Compound & Space group & Case & Method & Volume per atom [Å³ per atom] & measured \\
\hline
Sc$_4$Ag$_2$MgAl & R-3m & - & DFT (PBEsol) & 20 & - \\
Ti$_3$Pt$_3$Ge$_2$Si & Imm2 & - & r2SCAN meta-GGA & 17 & - \\
KNaBeGeCl$_6$ & R3 & - & HSE06 hybrid DFT & 29 & - \\
CaCu$_3$Si$_2$ & P6/mmm & - & r2SCAN meta-GGA & 15 & - \\
C$_4$H$_{10}$Cl$_2$N$_{10}$Zn & C2/c & (001) in-plane biaxial strain of +2.4% & r2SCAN+D3(BJ) & 11 & unstrained C4H10Cl2N10Zn (C2/c): volume = 11.06 Å³/atom (120 K, diffraction) \\
Au$_3$InSb$_2$ & Cmcm & - & r2SCAN meta-GGA & 23 & - \\
LaTa2Ge2 & I4/mmm & +1.5% biaxial strain in the (100) plane & r2SCAN meta-GGA & 21 & - \\
SiSe$_2$ & P-3m1 & - & r2SCAN+D3(BJ) & 21 & SiSe2 (Ibam): volume = 28.25 Å³/atom (diffraction) \\